{"formula": "triclinic Li₂ZnTiH₈", "sg": "P1̄, triclinic", "xc": "DFT (PBEsol)", "volume [Å³ per atom]": 8.2}
{"formula": "paraelectric lithium metaniobate", "case": "8 GPa", "xc": "SevenNet-0+D3(BJ) (machine-learned potential)", "volume [Å³ per atom]": 10.3, "expt.": "LiNbO3 (R-3c) at ambient pressure: volume 10.29 Å³/atom (diffraction)"}
{"formula": "trigonal NaPSeTe", "sg": "P3m1, trigonal", "xc": "PBE+D3", "volume [Å³ per atom]": 31.7}
{"formula": "NiSi2", "sg": "Fm-3m", "xc": "DFT (PBE)", "volume [Å³ per atom]": 13.5, "expt.": "volume 13.17 Å³/atom (diffraction)"}
{"formula": "zinc-blende Si₀.₅Ge₀.₅", "case": "2 GPa", "xc": "Tersoff (force field)", "volume [Å³ per atom]": 20.8}
{"formula": "trigonal NbMo₂S₃Se₃", "sg": "P3m1, trigonal", "case": "+1.5% isotropic strain within the (0001) plane", "xc": "r2SCAN+D3(BJ)", "volume [Å³ per atom]": 19.9}
{"formula": "3C-SiC", "sg": "F-43m", "case": "+2.4% uniaxial strain along [110]", "xc": "Tersoff (force field)", "volume [Å³ per atom]": 10.3, "expt.": "unstrained SiC (F-43m): volume 10.35 Å³/atom (diffraction)"}
{"formula": "tetragonal TaVN", "sg": "P4/nmm, tetragonal", "xc": "DFT (r2SCAN)", "volume [Å³ per atom]": 11.6}
{"formula": "L10 PdHg", "xc": "PET-OMat-S (machine-learned potential)", "volume [Å³ per atom]": 18.1, "expt.": "volume 16.95 Å³/atom (diffraction)"}
{"formula": "orthorhombic RuCoAl", "sg": "Cmcm, orthorhombic", "xc": "DFT (PBEsol)", "volume [Å³ per atom]": 12.5}
{"formula": "indium(II) telluride-II", "case": "1 GPa", "xc": "PET-OMat-S (machine-learned potential)", "volume [Å³ per atom]": 30.5, "expt.": "InTe (Fm-3m) at ambient pressure: volume 29.22 Å³/atom (diffraction)"}
{"formula": "rhombohedral CoNiSi₂As₂", "sg": "R3m, rhombohedral", "xc": "MACE-MPA-0 (machine-learned potential)", "volume [Å³ per atom]": 14.8}
{"formula": "tetragonal Fe₃Co₃Ga₂C", "sg": "P4mm, tetragonal", "xc": "PET-OMat-S (machine-learned potential)", "volume [Å³ per atom]": 11.1}
{"formula": "cubic CaSiO3 perovskite", "sg": "Pm-3m", "xc": "revPBE", "volume [Å³ per atom]": 9.6, "expt.": "CaSiO3 (P-1): volume 13.23 Å³/atom (diffraction)"}
{"formula": "cubic NiSnSe", "sg": "P2₁3, cubic", "xc": "DFT (PBE)", "volume [Å³ per atom]": 19.0}
{"formula": "monoclinic ZrGe₂SiO₈", "sg": "C2, monoclinic", "xc": "DFT (PBE)", "volume [Å³ per atom]": 17.6}
{"formula": "trigonal Zr₁₀AlSi₆Sn", "sg": "P3̄1m, trigonal", "xc": "DFT (r2SCAN)", "volume [Å³ per atom]": 19.0}
{"formula": "CdZnSe2", "sg": "R3m", "xc": "Stillinger-Weber (force field)", "volume [Å³ per atom]": 25.1}
{"formula": "rhombohedral ordered Sn₀.₅Ge₀.₅Se₀.₅Te₀.₅", "sg": "R3m, rhombohedral", "case": "uniaxially strained by +2% along [0001]", "xc": "MACE-MPA-0 (machine-learned potential)", "volume [Å³ per atom]": 28.9}
{"formula": "La2YLuO6", "sg": "Pm", "xc": "revPBE", "volume [Å³ per atom]": 15.5}
{"formula": "CsPbCl₂Br perovskite", "sg": "P4/mmm, tetragonal", "case": "+2.4% isotropic strain within the (100) plane", "xc": "rSCAN", "volume [Å³ per atom]": 39.5}
{"formula": "tetragonal Ca₂Cd₂O₃S", "sg": "P4/mmm, tetragonal", "xc": "DFT (PBEsol)", "volume [Å³ per atom]": 15.5}
{"formula": "alpha-trilithium nitride", "case": "+3% isotropic strain within the (101̄0) plane", "xc": "DFT (PBEsol)", "volume [Å³ per atom]": 11.4, "expt.": "unstrained Li3N (P6/mmm): volume 11.36 Å³/atom (diffraction)"}
{"formula": "Sr2HfTiO6", "sg": "P4/mmm", "xc": "DFT (PBEsol)", "remark": "doubtful: the cells may differ in a second way, such as a distortion that only some of them made, so their differences needn't come from the stated change", "volume [Å³ per atom]": 12.8}